{"compound": "TiVO4", "space_group": "Cm", "method": "HSE03", "max. atomic spin moment m_s [Bohr magnetons]": 0.798}
{"compound": "NiPS3", "system": "free-standing 2D crystal", "method": "DFT-HSE06", "remark": "not the ground state", "max. atomic spin moment m_s [Bohr magnetons]": 1.555}
{"compound": "MnPS3", "system": "free-standing 2D crystal", "method": "DFT-PBEsol", "max. atomic spin moment m_s [Bohr magnetons]": 4.242}
{"compound": "B2 CoFe", "space_group": "Pm-3m", "method": "DFT-r2SCAN", "max. atomic spin moment m_s [Bohr magnetons]": 3.082, "measured": "ordered moment 2.9 μB (for Fe)"}
{"compound": "calcite-type FeBO3", "space_group": "R-3c", "method": "LDA+U", "max. atomic spin moment m_s [Bohr magnetons]": 4.175, "measured": "ordered moment 4.7 μB (for Fe, at 77 K)"}
{"compound": "Li6VBr4Cl4", "space_group": "I4/mmm", "method": "rSCAN", "max. atomic spin moment m_s [Bohr magnetons]": 2.652}
{"compound": "Hf3TiO8", "space_group": "I-42m", "system": "neutral vacant hafnium site (8-fold site), 24-atom cell", "method": "DFT-PBEsol", "max. atomic spin moment m_s [Bohr magnetons]": 0.425}
{"compound": "GeCrTe3", "space_group": "R-3", "system": "free-standing 2D crystal, 2 layers", "method": "DFT-HSE06", "max. atomic spin moment m_s [Bohr magnetons]": 3.352}
{"compound": "Li2TaNbO6", "space_group": "R3", "system": "neutral vacant niobium site, 40-atom cell", "method": "RPBE", "max. atomic spin moment m_s [Bohr magnetons]": 0.950}
{"compound": "LiDyS2", "space_group": "R-3m", "system": "(11-20) surface, 3.9 Å film", "method": "DFT-PBE", "max. atomic spin moment m_s [Bohr magnetons]": 4.766}
{"compound": "Hf2TiVO8", "space_group": "Cm", "system": "nitrogen incorporated on the oxygen sublattice (next to 1 Hf, 1 Ti and 1 V), 12.5% N", "method": "DFT-PBEsol", "remark": "doubtful", "max. atomic spin moment m_s [Bohr magnetons]": 0.000}
{"compound": "low-temperature Mn4Al11", "method": "DFT (LDA)", "max. atomic spin moment m_s [Bohr magnetons]": 0.631}